Calculated properties

Crystal; Space group; System; Functional; Remark; Computed band gap [eV]; measured
Zn2SnTe4; I-42m; -; PBE0; -; 1.91; -
cubic BaInNi4O7; F-43m; -; DFT (PBEsol); -; 0.00; -
monoclinic Ge2Pt2SeTe; P21; +2% [010] uniaxial strain, lateral dimensions fixed; r2SCAN meta-GGA; -; 0.18; -
monoclinic MgO3Sn2; C2/m; under biaxial strain of -2% in the (001) plane; DSH; -; 2.55; -
TiTaIrNi5; Pmm2; -1.5% biaxial strain in the (010) plane, other dimensions held; HSE12; -; 0.00; -
tetragonal CaGaPbPt2; P4/nmm; under biaxial strain of -0.8% in the (001) plane; LAK; -; 0.00; -
monoclinic AsCu3S3Se; Cm; under biaxial strain of -0.75% in the (010) plane; HSE06 hybrid DFT; doubtful; 0.53; -
monoclinic H2Na2Te; C2/c; -; sX-LDA; -; 3.12; -
trigonal Se8Sn3V; P-3m1; under biaxial strain of -0.75% in the (0001) plane; HSE06+D3(BJ); -; 0.00; -
AuInS2; P42/m; +0.5% biaxial strain in the (001) plane; HSE06 hybrid DFT; -; 3.74; -
Pt9AuSn2; P4/mmm; +1% biaxial strain in the (001) plane; r2SCAN meta-GGA; -; 0.00; -
alpha-BaCu2Se2; -; +3% biaxial strain in (001), no Poisson relaxation; M06-HF; -; 7.11; unstrained BaCu2Se2 (Pnma): band gap 1.63 eV (diffuse reflectance)
A15 V3Ge; Pm-3n; +5.4% shear strain between [110] and [001]; HSE06 hybrid DFT; -; 0.00; unstrained V3Ge (A15, Pm-3n): band gap 0 eV (a metal, no gap)
tetragonal CuInPd2; P4/mmm; -; r2SCAN+SOC; -; 0.00; -
zinc-blende CdS; F-43m; +2.25% shear strain between [110] and [001]; HSE06 hybrid DFT; -; 2.05; unstrained CdS (zincblende, F-43m): band gap 2.4 eV (300 K, direct)
rorisite (CaClF); P4/nmm; -; GW (G0W0@LDA); -; 8.94; -
rhombohedral Cu3Ga2Pt2; R3m; under uniaxial strain of -1.5% in the [0001] direction; r2SCAN-L; -; 0.00; -
tetragonal CaIn2Sb; P4/mmm; at the lattice parameters of CaIn2Bi; LAK; -; 0.00; -
HgZn4SeTe4; Cm; at 4.5 GPa; DFT (PBEsol); -; 0.66; -
trigonal Ga2Pt2Zn; P-3m1; -; HSE06 hybrid DFT; -; 0.00; -
CaSiF6; R-3; -1% uniaxial strain along [0001]; DFT (PBEsol); -; 7.69; -
cubic NbPdSe; P213; -; DFT (PBEsol); -; 0.00; -
tetragonal LaNiRhSbSn; P4/nmm; -; rMS-RPBEl; -; 0.00; -
orthorhombic NbS4Se4W3; Imm2; +3% [001] uniaxial strain, lateral dimensions fixed; HSEsol; -; 0.00; -